1. Be2ZnN2 (space group R-3m, rhombohedral): HSE calculated minimum direct band gap 2.88 eV, density ρ 4.17 g/cc
2. TiNa2Cl6 (space group P-31m, trigonal): HSE calculated minimum direct band gap 3.38 eV
3. CuY2TlSe4 (space group R3m, rhombohedral): HSE calculated minimum direct band gap 2.17 eV
4. BiLa3O4I4 (space group Pmm2, orthorhombic): HSE calculated minimum direct band gap 3.92 eV
5. Sc2PoO2 (space group I4/mmm, tetragonal): HSE calculated minimum direct band gap 1.84 eV
6. BeZr6Cl12 (space group R-3): HSE calculated minimum direct band gap 1.66 eV
7. AlZnLiF6 (space group P-42_1m, tetragonal): HSE calculated minimum direct band gap 7.91 eV
8. ZnTlCl3 (space group Pnma, orthorhombic): HSE calculated minimum direct band gap 4.11 eV
9. ZrAg2K2Te4 (space group C222, orthorhombic): HSE calculated minimum direct band gap 1.91 eV
10. TlBiF6 (space group R-3): HSE calculated minimum direct band gap 3.12 eV
11. Y2TlF7 (space group Cmmm, orthorhombic): HSE calculated minimum direct band gap 6.93 eV, calculated energy gap including spin-orbit interaction 6.34 eV
12. anti-Ruddlesden-Popper Bi2Ba4O: HSE calculated minimum direct band gap 1.05 eV
13. γ-CuI: HSE calculated minimum direct band gap 2.72 eV; vs observed: band gap = 2.95 eV
14. NiPdO4 (space group P2/c): HSE calculated minimum direct band gap 2.62 eV
15. CuGdOSe (space group P4/nmm, tetragonal): r²SCAN calculated minimum direct band gap 1.76 eV
16. PdRb3F5 (space group P4/mbm, tetragonal): r²SCAN calculated minimum direct band gap 2.80 eV